DFT results

| Compound | Symmetry | Case | experiment | Functional | Theoretical band gap [eV] |
|---|---|---|---|---|---|
| trigonal GaAl5P5As | P3m1, no. 156 | - | - | revM06 | 3.22 |
| cubic H8N2ClF | F-43m, no. 216 | at 7.5 gigapascals | - | DD-PBE0 | 9.88 |
| tetragonal Mg2Cd3S5 | I-4m2, no. 119 | - | - | HSE06 | 2.87 |
| VS3 | Cmcm | on the lattice of NbS3 | - | HSE06+D3(BJ) | 0.87 |
| hexagonal MgHf2B6 | P6/mmm, no. 191 | - | - | HLE17 | 0.00 |
| tetragonal Hf3Ni4 | I4/mmm, no. 139 | - | - | HSE06 | 0.00 |
| SnC | R3m | - | - | SG4 | 0.86 |
| monoclinic CdHgZn2Se4 | Pm, no. 6 | - | - | CAM-B3LYP | 3.80 |
| orthorhombic CrFCl2 | Immm, no. 71 | +2% equibiaxial strain in (001) | - | rev-vdW-DF2 | 0.73 |
| NbFe2Ni8 | C2/m | - | - | PBEsol | 0.00 |
| orthorhombic Ag2Se | Cmcm, no. 63 | - | Ag2Se (orthorhombic, P212121): band gap = 0.15 eV | PBEsol | 0.41 |
| tetragonal Hf2Ir2Co2InGa | P-4m2, no. 115 | +1% equibiaxial strain in (001) | - | OFR2 | 0.00 |
| TaCr4Al3 | P4/mmm | - | - | HSE06 | 0.00 |
| cubic In2Si2O7 | Fd-3m, no. 227 | at 15 gigapascals | - | HSE06 | 4.24 |
| monoclinic BaIn2O4 | P21/m, no. 11 | +1.6% biaxial strain in (100), no Poisson relaxation | unstrained BaIn2O4 (monoclinic, P21/c): band gap = 2.8 eV (powder, diffuse reflectance) | HSE06 | 3.53 |
| PbNb2O6 | Pmma | - | - | M06-SX | 3.49 |
| orthorhombic FeC4O4 | Ibam, no. 72 | - | - | r²SCAN+rVV10 | 2.35 |
| monoclinic Sn3Bi6SbAs2 | C2/m, no. 12 | - | - | HSE06 | 0.00 |
| orthorhombic SnHg3S4 | Pmm2, no. 25 | - | - | HSE06 | 1.02 |
| rhombohedral B5AlN4P2 | R3, no. 146 | -1% equibiaxial strain in (0001) | - | r2SCAN | 2.60 |
| RuO2 | P42/mnm | -3% biaxial strain in the (001) plane, other dimensions held | unstrained RuO2 (rutile, P42/mnm): band gap = 0 eV (metallic, no gap) | r2SCAN | 0.00 |
| triclinic Sc2Si4O11 | P-1, no. 2 | uniaxial [100] strain of -0.8% | - | HSE06+D3(BJ) | 5.98 |
| InN | - | - | band gap = 0.7 eV (approximate) | HSE06 | 0.70 |
| trigonal NiAgPd2Al2 | P3m1, no. 156 | - | - | HSE06 | 0.00 |
| orthorhombic WPt5Pd2 | Fmmm, no. 69 | - | - | r²SCAN-L | 0.00 |
| rhombohedral Ba2SrTa2O8 | R-3m, no. 166 | lattice fixed to that of Ba2SrV2O8 | - | GW (G0W0@r²SCAN) | 6.28 |
| rhombohedral ScInS2 | R3m, no. 160 | at 1 gigapascals | - | vdW-DF2 | 0.59 |
| SrPdCu4 | P-6m2 | +0.75% biaxial strain in the (0001) plane | - | r2SCAN | 0.00 |
| monoclinic Ga5NAs3Sb | Cm, no. 8 | lattice fixed to that of In5NAs3Sb | - | HSE06 | 0.00 |
| Na2BeGeSb2 | P3m1 | - | - | r²SCAN0 | 1.96 |
| tetragonal NbCu2Co | P4/mmm, no. 123 | - | - | LDA | 0.00 |
| rhombohedral BaSnO3 | R-3, no. 148 | - | BaSnO3 (cubic perovskite, Pm-3m): band gap = 2.95 eV (single crystal, optical transmission) | DD-RSH-CAM | 5.75 |